Ga7AlP3As5 (space group Pm) by PET-MAD-S 1.6 (machine-learned potential) -> energy of formation -0.5 eV/atom
Si4TiV (space group No. 22) by PBE (remark: doubtful: it includes the strain energy of another functional's geometry) -> energy of formation -0.5 eV/atom
As2S2Se (space group No. 8) by PET-MAD-S 1.6+D3(BJ) (machine-learned potential) -> energy of formation -0.2 eV/atom
half-Heusler FeSbTa (space group No. 216) by PET-OMat-S (machine-learned potential) -> energy of formation -0.3 eV/atom
4H-S2Sn by PBE+D3 (remark: doubtful: it includes the strain energy of another functional's geometry) -> energy of formation -0.5 eV/atom; vs experimental value: S2Sn (P-3m1): formation enthalpy -0.578 eV/atom (298 K)
CGeSn2 (space group No. 160) by LDA -> energy of formation 0.7 eV/atom
TaNbCN (space group Imm2) by PBEsol (remark: doubtful: it includes the strain energy of another functional's geometry) -> energy of formation -1.0 eV/atom
Mo2Ta2W3 (space group No. 42) by WC (remark: doubtful: it includes the strain energy of another functional's geometry) -> energy of formation -0.1 eV/atom
TiVGeSi3 (space group C222) by PBE (remark: doubtful: it includes the strain energy of another functional's geometry) -> energy of formation -0.4 eV/atom
ordered W0.5Mo0.5O3 (space group No. 7) by PBE -> energy of formation -2.0 eV/atom
MgSSeSn (space group No. 160) by LDA -> energy of formation -0.9 eV/atom
wurtzite InN (space group P63mc) by LDA (remark: doubtful: it includes the strain energy of another functional's geometry) -> energy of formation -0.3 eV/atom; vs experimental value: formation enthalpy -17.6 kJ/mol, or -0.0912 eV/atom (wurtzite, 298 K)
ordered Cd0.2Hg0.2Zn0.6S (space group No. 160) by PBEsol -> energy of formation -0.6 eV/atom
HfSi (space group P63/mmc) by PBE -> energy of formation -0.4 eV/atom; vs experimental value: HfSi (Pnma): formation enthalpy -142 kJ/mol (298 K)
AsCdPSn (space group No. 24) by PET-OMat-S (machine-learned potential) -> energy of formation -0.1 eV/atom
MgP2Si (space group No. 33) by PBE (remark: doubtful: it includes the strain energy of another functional's geometry) -> energy of formation -0.4 eV/atom
ordered Mg0.125Cd0.375Zn0.5O (space group No. 156) by MACE-MPA-0+D3(BJ) (machine-learned potential) -> energy of formation -1.5 eV/atom
ordered In0.75Al0.25As0.25P0.5Sb0.25 (space group No. 46) by LDA -> energy of formation -0.2 eV/atom
N6Sc5Y (space group No. 12) by PBE -> energy of formation -1.8 eV/atom
NbO10Ta2V (space group No. 6) by revPBE (remark: doubtful: it includes the strain energy of another functional's geometry) -> energy of formation -2.4 eV/atom
Pt2S2SeSnTe3, 2D form by MACE-MPA-0+D3(BJ) (machine-learned potential) -> energy of formation -0.2 eV/atom
TiSiC2 (space group R3m) by PW91 (remark: doubtful: it includes the strain energy of another functional's geometry) -> energy of formation -0.1 eV/atom
ZnSnS2 (space group R3m) by rev-vdW-DF2 -> energy of formation -0.6 eV/atom
proustite (Ag3AsS3) by PET-OMat-S (machine-learned potential) (remark: doubtful: it relaxed to a cell whose proportions differ from the given one's by over 8%) -> energy of formation -0.1 eV/atom; vs experimental value: formation enthalpy -111.3 kJ/mol, or -0.1648 eV/atom (powder, 298 K, high-temperature reaction calorimetry)